First-principles data

Q: What does HSE06@PBE give for the (11-20) face of rhombohedral AlGaO<sub>3</sub> [#161] (7.3 Å slab)?
A: The calculated smallest direct gap is 3.955 eV.
Experiment gives AlGaO3 (alloy, R-3c) a band gap of 6.45 eV (film, XPS energy-loss onset).

Task: estimate the DFT (LDA) result for the (0001) face of β-Si<sub>3</sub>N<sub>4</sub> (7.3 Å slab).
Answer: calculated smallest direct gap 1.903 eV
In the lab, bulk Si3N4 (Fd-3m) shows a band gap of 4.85 eV (powder, soft X-ray emission and absorption).

Task: estimate the rev-vdW-DF2 result for a two-dimensional structure of 2H-WSSe (1 monolayer).
Answer: calculated smallest direct gap 1.771 eV
As measured, WSSe (alloy, P63/mmc) has an optical gap of 1.77 eV (1 layer, micro-photoluminescence peak).

Q: What does HSEsol give for the (11-20) face of 2H-CoAgO<sub>2</sub> [#194] (4.3 Å slab)?
A: The calculated smallest direct gap is 1.403 eV.

Task: estimate the HSE03 result for monoclinic ordered SnS<sub>0.75</sub>Se<sub>1.25</sub> [#6].
Answer: calculated smallest direct gap 1.306 eV

Q: What does DFT-PBEsol give for the (11-20) face of trigonal Al<sub>2</sub>GaPAs<sub>2</sub> [#156] (7.9 Å slab)?
A: The calculated smallest direct gap is 1.348 eV.

Q: What does PBEsol+D3(BJ) give for a two-dimensional structure of 2H-CdI<sub>2</sub> (1 monolayer)?
A: The calculated smallest direct gap is 2.751 eV.
In experiments on CdI2 (P63mc), the smallest direct gap is 3.8 eV (at an unstated temperature, by optical reflectivity, on a single crystal).

Q: What does DFT-r2SCAN give for the (110) surface of zinc-blende GaAs [F-43m] (6.1 Å film)?
A: The calculated smallest direct gap is 1.213 eV.
When bulk GaAs (cubic, F-43m) is measured, the band gap is 1.42 eV (direct).

Task: estimate the DFT-HSE06 result for the (110) face of zinc-blende ZnTe (4.3 Å slab).
Answer: calculated smallest direct gap 3.232 eV
Experimentally, bulk ZnTe (F-43m) has a band gap of 2.26 eV.

Q: What does DFT-HSE06 give for the (010) face of orthorhombic ZnHg<sub>2</sub>Te<sub>3</sub> [#44] (13.7 Å slab)?
A: The calculated smallest direct gap is 1.188 eV.

Q: What does DFT-PBEsol give for the (11-20) face of trigonal ordered AlAs<sub>0.5</sub>Sb<sub>0.5</sub> [#156] (10.4 Å slab)?
A: The calculated smallest direct gap is 1.257 eV.

Task: estimate the HSE06@PBE result for InAlO3 [P63/mmc].
Answer: calculated smallest direct gap 4.331 eV

Task: estimate the AM05 result for the (110) face of chalcopyrite InCuSe<sub>2</sub> [#122] (4.2 Å slab).
Answer: calculated smallest direct gap 1.361 eV
In experiments on bulk InCuSe2 (I-42d), the band gap is 1.0 eV.

Q: What does DFT (LDA) give for a thin film exposing the (001) face of TiO<sub>2</sub> (approximately 14 Å thick, with S on the outermost O sites)?
A: The calculated smallest direct gap is 2.128 eV.

Task: estimate the DFT-PBEsol result for the (100) face of orthorhombic RbO [#71] (8.3 Å slab).
Answer: calculated smallest direct gap 0.985 eV

Q: What does WC give for the (110) surface of TiPdSi [F-43m] (8.2 Å film) (remark: doubtful: the gap is so narrow that the bands may be crossed or inverted)?
A: The calculated smallest direct gap is 0.162 eV.

Q: What does DFT-PBEsol give for the (0001) face of β-Ge<sub>3</sub>N<sub>4</sub> (6.2 Å slab)?
A: The calculated smallest direct gap is 1.224 eV.

Q: What does r²SCAN+rVV10 give for a sheet of orthorhombic GeS [Pnma] (2 layers)?
A: The calculated smallest direct gap is 1.686 eV.
As measured, bulk GeS (Pnma) has a smallest direct gap of 1.59 eV (single crystal, 295 K, photoreflectance).

Q: What does DFT-PBE give for monoclinic Be<sub>3</sub>MgO<sub>4</sub> [#8]?
A: The calculated smallest direct gap is 5.486 eV.

Task: estimate the rev-vdW-DF2 result for the (10-10) face of trigonal InSc<sub>2</sub>N<sub>3</sub> [#164] (14.0 Å slab).
Answer: calculated smallest direct gap 0.296 eV

Q: What does DFT-HSE06 give for a two-dimensional structure of 2H-SnS<sub>2</sub> [#164] (4L)?
A: The calculated smallest direct gap is 2.511 eV.
Measurements on bulk SnS2 (CdI2 type (C6), P-3m1) find a smallest direct gap of 2.88 eV (direct transition, optical absorption).

Q: What does HSE06@PBE give for the (11-20) surface of CdHgS2 [P3m1] (6.3 Å film)?
A: The calculated smallest direct gap is 2.445 eV.

Task: estimate the PBE+D3(BJ) result for a sheet of W2SSe3 [C2/m] (1 layer).
Answer: calculated smallest direct gap 1.667 eV

Task: estimate the HSE03 result for the (11-20) face of trigonal ordered In<sub>0.5</sub>Ga<sub>0.5</sub>As [#156] (8.4 Å slab).
Answer: calculated smallest direct gap 1.591 eV
Experimentally, bulk In0.5Ga0.5As (alloy, F-43m) has a band gap of 0.75 eV.

Q: What does PBEsol+D3(BJ) give for the (10-10) face of 4H-SiC (10.7 Å film with H-terminated surfaces)?
A: The calculated smallest direct gap is 2.448 eV.
As measured, bulk SiC (3C, F-43m) has a smallest direct gap of 6.0 eV (298 K).

Task: estimate the PBE+D3 result for the (10-10) face of hexagonal CdTe (4.0 Å slab).
Answer: calculated smallest direct gap 1.880 eV
Experimentally, CdTe (P63mc) has a band gap of 1.47 eV (film, UV-Vis absorption).

Task: estimate the DFT-PBE result for the (010) surface of PbZnS2 [Cm] (7.5 Å film) (remark: doubtful: the cells may differ in a second way, such as a distortion that only some of them made, so their differences needn't come from the stated change).
Answer: calculated smallest direct gap 2.159 eV

Task: estimate the PBE+D3 result for the (11-20) face of trigonal ordered Ga<sub>0.25</sub>Al<sub>0.75</sub>N [#156] (6.3 Å slab).
Answer: calculated smallest direct gap 2.493 eV
Experimentally, Ga0.25Al0.75N (alloy, wurtzite, P63mc) has a band gap of 5.25 eV (film, 300 K, deep-UV photoluminescence).

Q: What does revPBE give for the (001) face of rutile SnO<sub>2</sub> (8.0 Å slab)?
A: The calculated smallest direct gap is 0.501 eV.
As measured, bulk SnO2 (tetragonal, P42/mnm) has a band gap of 3.6 eV.

Q: What does HSE06@PBE give for tetragonal GaAgS<sub>2</sub>?
A: The calculated smallest direct gap is 2.161 eV.
Experiment gives GaAgS2 (I-42d) a band gap of 2.7 eV (chalcopyrite, 298 K).

Task: estimate the optB88-vdW result for the (001) face of monoclinic Li<sub>2</sub>CO<sub>3</sub> (11.2 Å slab).
Answer: calculated smallest direct gap 5.241 eV
In experiments on bulk Li2CO3 (C2/c), the optical gap is 7.5 eV (roughly, between 7.1 and 7.6 eV by the onset's assumed shape, at 295 K, by reflection electron energy loss spectroscopy).

Task: estimate the DFT-PBE result for tetragonal ordered Zr<sub>0.5</sub>Ti<sub>0.5</sub>O<sub>2</sub> [#119].
Answer: calculated smallest direct gap 2.477 eV
In the lab, Zr0.5Ti0.5O2 (alloy, Pbcn) shows a band gap of 3.65 eV (diffuse reflectance at room temperature).